First-principles data

SCAN run on tetragonal In₂NAs (I4̄2d) finished: calculated band-gap energy = 0.0 eV
vdW-DF run on orthorhombic MnFe₂Co₄Ni₅ (Pmmm), +3.6% [001] uniaxial strain finished: total magnetic moment per atom = 1.4 μB/atom
PBE run on β-quartz GeO2 (P6222) finished: heat of formation = -1.3 eV/atom; vs expt.: GeO2 (phase not stated): formation enthalpy = -580 kJ/mol (298 K)
rev-vdW-DF2 run on 1T-PtSe₂, +2% [0001] uniaxial strain, lateral dimensions fixed finished: lowest zone-center optical phonon frequency (negative if imaginary) = 163.2 cm-1
LDA run on tetragonal NaLaZr₂O₆ (I4̄2m), biaxially strained by +2% in the (001) plane finished: volume per atom = 13 Å^3/atom
LDA run on GeBiInTe₄, 2D sheet, biaxial in-plane strain ε = +1% (remark: doubtful) finished: reciprocal of the direction-averaged inverse hole effective mass = 0.331 m_0
PBE run on beta-cristobalite SiO₂ (Fd3̄m), biaxially strained by +2% in the (110) plane finished: strain-induced change in total energy = 10.37 meV atom⁻¹, mean in-plane stress (negative in compression) = 4.954 GPa
PBE+D3(BJ) run on orthorhombic AlBP₂ (Amm2) finished: heat of formation = 0.2 eV/atom
PBE+D3(BJ) run on CsH2PO4 (P21) finished: heat of formation = -1.9 eV/atom; vs expt.: CsH2PO4 (P21/m): formation enthalpy = -374 kcal/mol (298 K)
PET-OMat-S (machine-learned potential) run on CsGeBrCl2 (P4/mmm) finished: lowest zone-center optical phonon frequency (negative if imaginary) = -157.1 cm-1
PBE run on orthorhombic ZrTiSi₂ (Pmm2), P = 5 GPa (remark: doubtful) finished: distance from Ti to its farthest first-shell neighbor = 2.910 Å
vdW-DF-cx run on rocksalt TiC finished: density of states within about 0.2 eV of the Fermi energy = 0.149 states/eV per atom
PBEsol run on Hg6Sn2Se7Te (Pm) finished: heat of formation = -0.2 eV/atom
HSE06 run on trigonal In₅GaN₆ (P3m1), -3% [112̄0] uniaxial strain finished: calculated band-gap energy = 0.8 eV
PBE run on B2 NiAl, -1% [111] uniaxial strain finished: volume per atom = 12 Å^3/atom; vs expt.: unstrained NiAl (Pm-3m): volume = 11.96 Å³/atom (diffraction)
PBE run on monoclinic ScAl₃N₄ (Cm) finished: calculated band-gap energy = 3.7 eV
PBE run on tetragonal ZrTiO₄ (I4̄m2), biaxially strained by +1.6% in the (001) plane finished: unit-cell edge length a = 3.982 Å, unit cell dimension c = 10.06 Å, density ρ = 4.229 g/cm3, ⟨dNN⟩ = 2.004 Å, distance from zirconium to the closest atom in its first coordination shell = 2.063 Å, distance from Zr to its farthest first-shell neighbor = 2.166 Å; vs expt.: unstrained ZrTiO4 (orthorhombic, Pbcn): density = 5.15 g/cm³ (theoretical density from unit cell)
HSE06 run on cubic HfS₂ (Pa3̄) finished: calculated band-gap energy = 1.2 eV; vs expt.: HfS2 (C6): band gap = 1.96 eV (indirect)
PBEsol run on hexagonal K₃Sb, biaxially strained by +2% in the (0001) plane finished: strain-induced change in total energy = 3.369 meV atom⁻¹, mean in-plane stress (negative in compression) = 0.634 GPa
PBEsol run on orthorhombic KScHf₂O₆ (Amm2), P = 10 GPa finished: reciprocal of the direction-averaged inverse hole effective mass = 1.697 m_0
PBEsol run on tetragonal In₂AlAs₃ (I4̄m2) finished: density ρ = 5.069 g/cm3, ⟨dNN⟩ = 2.552 Å, unit-cell edge length a = 4.205 Å, unit cell dimension c = 17.84 Å, average As-site bond length (4 nearest neighbors) = 2.576 Å
PBEsol run on cubic Ta (Im3̄m) finished: compression modulus = 211 GPa; vs expt.: bulk modulus = 196.3 GPa (bcc, polycrystal, 298 K)
PET-OMat-S (machine-learned potential) run on cubic Mo₄AlSe₈ (F4̄3m), initialized in the F4̄3m phase finished: volume per atom = 21 Å^3/atom
r2SCAN run on tetragonal ZnCdO₂ (P4/mmm), biaxially strained by +1.2% in the (100) plane finished: density of states within about 0.2 eV of the Fermi energy = 0.048 states/eV per atom, strain-induced change in total energy = 2.575 meV atom⁻¹, mean in-plane stress (negative in compression) = 2.954 GPa
PET-OMAD-S (machine-learned potential) run on trigonal GaAlP₂ (P3m1) finished: lowest zone-center optical phonon frequency (negative if imaginary) = 82.28 cm-1
PBEsol run on trigonal KAgBr₂ (P3̄m1), same cell size and shape as KAgCl₂ finished: calculated band-gap energy = 2.4 eV
PBE run on tetragonal HfZrSe₄ (P4̄m2) finished: density ρ = 6.731 g/cm3, ⟨dNN⟩ = 2.685 Å, unit-cell edge length a = 4.629 Å, unit cell dimension c = 6.742 Å, average Zr-site bond length (4 nearest neighbors) = 2.690 Å
PBEsol run on hexagonal MnSb (P6₃/mmc), P = 7.5 GPa finished: density of states within about 0.2 eV of the Fermi energy = 1.067 states/eV per atom, Fermi velocity averaged over the Fermi surface = 2.600 10⁵ m/s, spin polarisation near the Fermi level = -54.85 %, maximum local spin moment = 2.409 Bohr magnetons; vs expt.: MnSb (NiAs type, P63/mmc) at ambient pressure: ordered moment = 3.3 μB (powder, for Mn, 293 K, magnetic form factor extrapolated to zero scattering vector, neutron diffraction)
PET-OMat-S (machine-learned potential) run on rhombohedral SnGeSe₂ (R3̄m), shear strain of +1.8% between the [112̄0] and [11̄00] directions finished: strain-induced change in total energy = 0.753 meV atom⁻¹, shear stress component = 0.530 GPa
PBEsol run on tetragonal In₃AlSe₄ (I4̄2m) finished: unit-cell edge length a = 7.948 Å, unit cell dimension c = 6.489 Å, density ρ = 5.569 g/cm3, ⟨dNN⟩ = 2.654 Å
PBE run on rhombohedral NaAsF₄ (R3̄m) finished: second-order elastic constant C13 = 35.64 GPa, second-order elastic constant C33 = 74.24 GPa, second-order elastic constant C44 = 28.57 GPa
r2SCAN run on cubic Co (Fm3̄m) finished: second-order elastic constant C12 = 177.0 GPa, second-order elastic constant C44 = 169.0 GPa, maximum local spin moment = 1.880 Bohr magnetons, ν (Hill average) = 0.283, polycrystalline longitudinal elastic wave velocity vl = 6.307 km/s, vt (polycrystal) = 3.470 km/s; vs expt.: C12 = 160 GPa (298 K), C44 = 92 GPa (298 K), Poisson's ratio = 0.337 (β (fcc), 298 K); Co (P63/mmc): transverse speed of sound = 3000 m/s; Co (cubic close-packed (fcc), nanocrystalline, Fm-3m): ordered moment = 1.8 μB (film, 21.6 nm, for Co, 300 K, SQUID magnetometry); Co (hcp, P63/mmc): longitudinal speed of sound = 5730 m/s (293 K)